First-principles data

According to HSE06@PBE, a (010) thin film of CsRbAu$_{2}$Se$_{2}$ (about 11 Å thick, orientation given in the ordered crystal's axes, with silver in place of the outermost rubidium) has a valence band maximum below the vacuum level of 5.18 eV.
According to HSE06@PBE, the cinnabar mercury telluride(10$\bar{1}$0) surface (6.8 Å thin film) has an electron affinity of 3.97 eV. In experiments on HgTe (F-43m), the electron affinity is 5.5 eV.
According to MACE-MPA-0+D3(BJ) (machine-learned potential), ScAl2InO6 [R3] has a G$_{Hill}$ of 94.08 GPa, an E$_{Hill}$ of 243.5 GPa, a C$_{11}$ of 352.2 GPa, a C$_{12}$ of 157.1 GPa, a C$_{13}$ of 120.0 GPa and a C$_{33}$ of 290.7 GPa.
According to HSE06@PBE, an isolated sheet of ZnPS$_{3}$ [No. 12] (number of layers: 2) has a calculated direct gap E$_{g}$,dir of 3.576 eV.
At the PBE+D3 level, the MgZnO$_{2}$(100) surface [No. 31] (8.3 Å thin film) shows a valence band maximum below the vacuum level of 5.84 eV.
At the PBE level, rock salt strontium telluride shows a cell length a of 6.718 Å. When SrTe (Fm-3m) is measured, a = 6.66 Å (NaCl type, 298 K).
At the PBE level, SnGe [No. 51] shows a volume per atom of 30.5 Å^3/atom.
According to LDA, the B1 scandium nitride(001) surface (6.8 Å thin film) has an E$_{vac}$ − E$_{F}$ of 3.76 eV.
At the PBE level, the Pt$_{2}$GeSi(010) surface [No. 11] (7.3 Å thin film) shows a surface energy per unit area of 1.22 J/m².
At the PBE0 level, a neutral Cs vacancy in Cs4LiFeBr8 [P4/mmm] (28-atom cell) shows a calculated energy of the lowest unoccupied state relative to the highest occupied state of 1.133 eV and a maximum local spin moment of 3.062 Bohr magnetons.
According to GLLB-SC, an isolated sheet of Mo$_{3}$S$_{5}$Se [No. 8] (number of layers: 2) has a calculated direct gap E$_{g}$,dir of 1.945 eV.
At the PBEsol level, Mg3As2P4 [P-43m] shows a calculated density of 2.878 g/cc, an average distance from each atom to its closest neighbor of 2.512 Å, a cell length a of 5.848 Å and a mean As–neighbor distance (4 nearest neighbors) of 2.532 Å.
At the r2SCAN level, the (111) surface of NiSi2 [Fm-3m] (6.2 Å film) (remark: doubtful: it includes the strain energy of another functional's geometry) shows a surface energy per unit area of 1.16 J/m².
At the r2SCAN0 level, ilmenite nickel(II) titanate [No. 148] shows a calculated band gap E$_{g}$ of 5.33 eV.
According to PBEsol, a V$_{Ga}^{0}$ center (next to 1 Ga and 3 S) in a sheet of Ga$_{2}$SeS (36-atom simulation cell, with respect to the elemental phases) has an energy of formation of 2.27 eV.
At the r2SCAN+D3(BJ) level, Sn$_{3}$SSe$_{5}$ [No. 157] shows an E$_{f}$ of -0.46 eV per atom.
At the PBE+D3 level, La$_{4}$S$_{3}$Se$_{3}$ [No. 26] (remark: doubtful: it includes the strain energy of another functional's geometry) shows an E$_{f}$ of -2.15 eV per atom.
At the r2SCAN level, the (001) surface of LaLuO3 [P21/m] (13.3 Å film) shows an average distance from each atom to its closest neighbor of 2.229 Å, a separation of the film's two opposite outermost atomic planes of 11.92 Å and a shortest interatomic distance of 2.115 Å.
At the PBEsol level, Cr$_{5}$NbC$_{6}$ [No. 47] (remark: doubtful) shows a net magnetization of 0.40 Bohr magnetons per atom.
According to PBEsol, LiOsO3 [R-3c] has a cell length a of 5.092 Å, a cell length c of 13.00 Å, a calculated density of 8.368 g/cc, an average distance from each atom to its closest neighbor of 1.910 Å and a shortest interatomic distance of 1.903 Å. Experiment gives it a = 5.064, c = 13.211 Å (300 K, neutron powder diffraction).
According to PBE+D3(BJ), LaY3O4I4 [I4mm] has a volume per atom of 24.0 Å^3/atom.
At the LDA level, the B1 cesium bromide(001) surface (10.8 Å thin film) shows an electron affinity of 1.17 eV.
According to PBE, a V$_{Zr}^{0}$ center in HfZrH$_{4}$ [No. 12] (24-atom simulation cell) has a mean radial displacement of the defect's first coordination shell (positive outward) of 0.012 Å and a maximum host-atom displacement Δr$_{max}$ of 0.024 Å.
According to PBEsol, Nb$_{5}$CrGa$_{2}$ [No. 115] has a net magnetization of 0.20 Bohr magnetons per atom.
At the PBE+D3(BJ) level, an isolated sheet of Bi$_{2}$Sb$_{2}$SeTe$_{5}$ [No. 8] (number of layers: 2) shows an average distance from each atom to its closest neighbor of 3.030 Å, a thickness between the outermost atoms of 17.50 Å and an average spacing between adjacent layers of 10.03 Å.
At the optB88-vdW level, the α-titanium(0001) surface [No. 194] (15.8 Å thin film) shows a near-Fermi-level density of states (DOS, window half-width ≈ 0.2 eV) of 1.305 states/eV per atom.
According to GLLB-SC, ZnGaPS [No. 160] has a calculated widest DOS gap near the Fermi level E$_{F}$ of 3.005 eV and a calculated energy of the lowest unoccupied state relative to the highest occupied state of 3.005 eV.
At the LDA level, the SnPtS$_{4}$(110) surface [No. 74] (10.2 Å thin film) (remark: doubtful: it includes the strain energy of another functional's geometry) shows a surface energy per unit area of 0.70 J/m².
According to PBE, In4AsSb3 [P-43m] (remark: doubtful: it includes the strain energy of another functional's geometry) has an E$_{f}$ of -0.13 eV per atom.
At the PBE level, P substituting for O (next to 2 Ti) in Ba2TiNbO6 [Cmmm] (1 in 18) (remark: doubtful: it includes the strain energy of another functional's geometry) shows a substitution energy E$_{sub}$ of 5.61 eV.
According to revPBE, a Sb$_{Sn}$ center (next to 6 As) in Sn$_{4}$As$_{3}$P [No. 221] (1/16 substitution) (remark: doubtful: it includes the strain energy of another functional's geometry) has a substitution energy E$_{sub}$ of 0.19 eV.
According to PBEsol, the GeSnPCl(11$\bar{2}$0) surface [No. 160] (5.9 Å thin film) has a valence band maximum below the vacuum level of 4.84 eV.